We ran r2SCAN on Cd substituting for Ag in Ag2GeS2Te (Imm2) (10% Cd) and found that its cell length a is 4.295 Å, its lattice parameter b is 11.95 Å, its unit-cell edge length c is 5.976 Å, its avg. dopant–NN distance (4 neighbors) is 2.637 Å and its ΔV_atom/V_atom is 1.110 %. When PbAgCs2Cl6 (Fm-3m, cubic) is calculated with PBEsol, the Poisson's ratio (Hill) is 0.339, the longitudinal sound velocity v_l (polycrystalline) is 3.269 km/s, the isotropic aggregate V_S is 1.615 km/s and the Debye characteristic temperature from elastic data is 174.1 K. We ran SG4 on a (101)-oriented surface of Tl2Pd (I4/mcm, tetragonal) (6.5 Å film) and found that its electronic density of states near the Fermi level (within about 0.2 eV) is 0.532 states/eV per atom. We ran r2SCAN+rVV10 on the neutral Cd vacancy (V_Cd) (site 5 of 5) in HgCd5SeTe5 (P3m1, trigonal) (36-atom cell, from the pure elements) (remark: doubtful: it includes the strain energy of another functional's geometry) and found that its defect formation enthalpy ΔH_f is 3.07 eV. We ran MS-B86bl on 1T-silicon ditelluride and found that its electronic density of states near the Fermi level (within about 0.4 eV) is 0.407 states/eV per atom. We ran r2SCAN+rVV10 on a Bi dopant on an Ag site (Bi_Ag) in chalcopyrite silver thioaluminate (I-42d, tetragonal) (1 in 8) and found that its theoretical max. energy gap near E_F is 1.207 eV and its theoretical energy gap between occupied and unoccupied states is 0.760 eV. In experiments on undoped AgAlS2 (I-42d), the band gap is 3.19 eV (single crystal, 300 K, thermoreflectance). When a (110)-oriented surface of Ag2PdF5 (C2/c, monoclinic) (9.6 Å film) is calculated with GAM, the IP is 5.75 eV. When AlIrBaO6 (P312, trigonal) is calculated with PBEsol (remark: without LO-TO splitting), the highest phonon wavenumber at q = 0 (without LO–TO splitting) is 738 cm-1.